sillimanite (Al2SiO5) [Pnma], at 300 K / DFT (r2SCAN) / frequency at which the normalised accumulated lattice thermal conductivity reaches 50% 109 cm-1 / frequency at which the normalised accumulated lattice thermal conductivity reaches 90% 331 cm-1
tetragonal Ag₂Y [#139] / DFT (r2SCAN) / root mean square atomic displacement (Y, ∥ c, 298 K) 0.088 angstrom / rms vibrational amplitude of yttrium in a direction perpendicular to c at 298 K 0.089 angstrom / root mean square atomic displacement (Ag, ∥ c, 298 K) 0.096 angstrom / rms vibrational amplitude of silver in a direction perpendicular to c at 298 K 0.115 angstrom
LaPdScSe3 [P21/m] / HSE06 with spin–orbit coupling / smallest eigenvalue of the σ/τ tensor at zero doping and 300 K 0.0059 ×10¹⁸ per Ω m s / smallest eigenvalue of the σ/τ tensor at zero doping and 600 K 0.10 ×10¹⁸ per Ω m s / smallest eigenvalue of the σ/τ tensor at zero doping and 900 K 0.30 ×10¹⁸ per Ω m s
D022 TaAl3 [I4/mmm], at 300 K / DFT (r2SCAN) / frequency at which the normalised accumulated lattice thermal conductivity reaches 50% 116 cm-1 / frequency at which the normalised accumulated lattice thermal conductivity reaches 90% 277 cm-1
tetragonal CdY₂Ge₂ [#127] / HSE06 with spin–orbit coupling / σ/τ at zero doping and T = 300 K 180 ×10¹⁸ per Ω m s / σ/τ at zero doping and T = 600 K 180 ×10¹⁸ per Ω m s / σ/τ at zero doping and T = 900 K 180 ×10¹⁸ per Ω m s
monoclinic V₄CrCuO₁₂ [#5] / hybrid DFT (HSE06) / optical permittivity ε_opt 5.24 / index of refraction 2.29 / birefringence 0.153 / reflectivity below the band gap 0.154 / clamped-ion polarisability 32.9 Å³ per formula unit
MoSi2-type Al₂Os / DFT (r2SCAN) / Os-projected ⟨ω_ph⟩ 153 cm-1 / Al-projected ⟨ω_ph⟩ 331 cm-1
trigonal BiGeSbO₆ [#149] / DFT (r2SCAN) / optical permittivity ε_opt 4.63 / ionic part of the relative permittivity 20.0 / index of refraction 2.15 / birefringence 0.000 / reflectivity below the band gap 0.134 / clamped-ion polarisability 15.0 Å³ per formula unit
orthorhombic strontium scandate (SrSc₂O₄) [#63], n-type carriers / HSE06 with spin–orbit coupling / Seebeck coefficient at 900 K and a carrier concentration of 1e+18 cm⁻³ -608 μV/K / Seebeck coefficient at 900 K and a carrier concentration of 1e+19 cm⁻³ -411 μV/K / Seebeck coefficient at 900 K and a carrier concentration of 1e+20 cm⁻³ -220 μV/K / Seebeck coefficient at 900 K and a carrier concentration of 1e+21 cm⁻³ -75 μV/K
cubic PdCs₂F₆ [#225] / DFT (r2SCAN) / constant-volume specific heat (Cv, 298 K) 0.397 J/g·K
tetragonal Bi₂Ba₄O [#107] / r2SCAN and r2SCAN+rVV10 (remark: signs depend on the cell's orientation) / ionic contribution to the Pockels coefficient r33 -2.12 pm/V / ionic contribution to the Pockels coefficient r51 3.00 pm/V / ionic contribution to the Pockels coefficient r13 1.71 pm/V
triclinic Hg₂P₂O₇·2H₂O [#2], n-type carriers / HSE06 with spin–orbit coupling / Seebeck coefficient at 300 K and a carrier concentration of 1e+18 cm⁻³ -407 μV/K / Seebeck coefficient at 300 K and a carrier concentration of 1e+19 cm⁻³ -216 μV/K / Seebeck coefficient at 300 K and a carrier concentration of 1e+20 cm⁻³ -70 μV/K
Ag2ZnSnS4 [I-4] / DFT (r2SCAN) / formation enthalpy -0.50 eV/atom
EuMoO4 [I41/a] / DFT (r2SCAN) / volume 13.9 A^3/atom
monoclinic BaNaSbS₃ [#14] / r2SCAN+rVV10 / volume 26.9 A^3/atom [expt.: volume = 26.95 Å³/atom (296 K, diffraction)]
monoclinic KSbO₂ [#15], for T = 300 K / DFT (r2SCAN) / phonon thermal conductivity along the a axis 1.9 W m⁻¹ K⁻¹ / κ_L,b 0.82 W m⁻¹ K⁻¹ / lattice part of the thermal conductivity along c 3.4 W m⁻¹ K⁻¹
olivine InLiGeO₄ / DFT (r2SCAN) / average on-site force constant of Li 41 N/m / average on-site force constant of In 272 N/m / average on-site force constant of Ge 589 N/m / average on-site force constant of O 241 N/m
monoclinic C₂H₁₀As₂N₂O₄ [#15] / r2SCAN+rVV10 / phonon contribution to the Helmholtz free energy (T = 50 K) 208 meV atom⁻¹ / phonon contribution to the Helmholtz free energy (T = 100 K) 206 meV atom⁻¹ / phonon contribution to the Helmholtz free energy (T = 200 K) 200 meV atom⁻¹ / phonon contribution to the Helmholtz free energy (T = 298 K) 189 meV atom⁻¹ / phonon contribution to the Helmholtz free energy (T = 600 K) 137 meV atom⁻¹ / phonon contribution to the Helmholtz free energy (T = 1000 K) 30 meV atom⁻¹
trigonal CoN₂F₂ [#164] / r2SCAN+rVV10 / Co-projected ⟨ω_ph⟩ 206 cm-1 / N-projected ⟨ω_ph⟩ 495 cm-1 / F-projected ⟨ω_ph⟩ 303 cm-1
tetragonal TaInMg₂N₄ [#121] / DFT (r2SCAN) / maximum longitudinal piezoelectric coefficient e_33* 0.43 C/m2 / maximum longitudinal piezoelectric coefficient d_33* 2.4 pC/N / max. shear d coefficient 4.8 pC/N / absolute hydrostatic piezoelectric constant d_h 0.0 pC/N / maximum longitudinal piezoelectric voltage coefficient 27.2 mV m/N / maximum thickness-mode electromechanical coupling coefficient k_t² 0.8 %
monoclinic PtSe₄ [#14], for T = 300 K / r2SCAN+rVV10 / cubic anharmonic force as a percentage of the harmonic force at classical thermal displacements 17 / percent of heat-carrying phonon scattering due to four-phonon processes 7 / coherences' conductivity κ_C as a percentage of total lattice thermal conductivity 1
monoclinic lead zirconate (PbZrO₃) [#8] / DFT (r2SCAN) / NLO coefficient d_powder 3.31 pm/V / largest second-harmonic generation d coefficient for all-parallel polarisations 5.37 pm/V / Miller δ 0.036 pm/V
hexagonal Zr₂N₂Se [#194] / hybrid DFT (HSE06) / optical permittivity ε_opt 8.69 / index of refraction 2.95 / birefringence 0.097 / reflectivity below the band gap 0.244 / clamped-ion polarisability 13.2 Å³ per formula unit
trigonal NbCaSbO₆ [#163] / DFT (r2SCAN) (remark: without LO-TO splitting) / highest optical phonon frequency at Γ 714 cm-1
triclinic Y₁₁La₅O₂₄ [#1] / DFT (r2SCAN) / peak electromechanical coupling k² of the shear thickness mode 0.1 % / maximum e_31,f of a clamped film 0.07 C/m2 / maximum thin-film energy harvesting figure of merit 0.04 GPa
cinnabar (mercury sulfide) / r2SCAN and r2SCAN+rVV10 / maximum polar-mode LO frequency ω_LO 358 cm-1
triclinic SrCo₂As₂O₈ [#2] / r2SCAN+U / energy above the ground-state hull 0.0 meV atom⁻¹ / mass per unit volume 4.81 g/cc
rhombohedral TiZr₃N₄ [#166] / DFT (r2SCAN) / Zr-projected ⟨ω_ph⟩ 194 cm-1 / Ti-projected ⟨ω_ph⟩ 210 cm-1 / N-projected ⟨ω_ph⟩ 482 cm-1
low-temperature monoclinic barium bismuthate [#14] / r2SCAN with spin–orbit coupling (remark: The undoped crystal's own electrons and holes change the coefficient by 10 μV/K or more up to 10¹⁸ per cm³ at 300 K, up to 10²⁰ at 600 K and up to 10²⁰ at 900 K, and the second set's often at heavier doping and lower temperature too. Those values, of which some even have their sign reversed, hang on the gap, and on giving electrons and holes the same relaxation time. r2SCAN usually makes a gap too narrow. HSE06 gives these bands a gap of 0.60 eV) / thermoelectric power of the undoped crystal along its lowest-resistivity direction at 300 K -120 μV/K / thermoelectric power of the undoped crystal along its lowest-resistivity direction at 600 K -69 μV/K / thermoelectric power of the undoped crystal along its lowest-resistivity direction at 900 K -62 μV/K / Seebeck coefficient S of the undoped material at 300 K along the axis of second-highest conductivity 59 μV/K / Seebeck coefficient S of the undoped material at 600 K along the axis of second-highest conductivity 26 μV/K / Seebeck coefficient S of the undoped material at 900 K along the axis of second-highest conductivity -5 μV/K
cubic SnGe₇ [#215] / DFT (r2SCAN) / rms atomic displacement of tin per Cartesian direction at 0 K 0.038 angstrom / rms atomic displacement of germanium per Cartesian direction at 0 K 0.041 angstrom
orthorhombic Nb₂SrKO₆F [#71], for T = 300 K / DFT (r2SCAN) / lattice thermal conductivity κ_L of an individual 100 nm crystallite along the a axis 3.5 W m⁻¹ K⁻¹ / lattice contribution to the thermal conductivity along b within one grain of size 100 nm 3.1 W m⁻¹ K⁻¹ / phonon thermal conductivity in the c direction inside one 100 nm grain 0.95 W m⁻¹ K⁻¹
Ba2Zn2ClF7 [P21/m] / DFT (r2SCAN) / average on-site force constant of Ba 94 N/m / average on-site force constant of Zn 173 N/m / average on-site force constant of Cl 59 N/m / average on-site force constant of F 85 N/m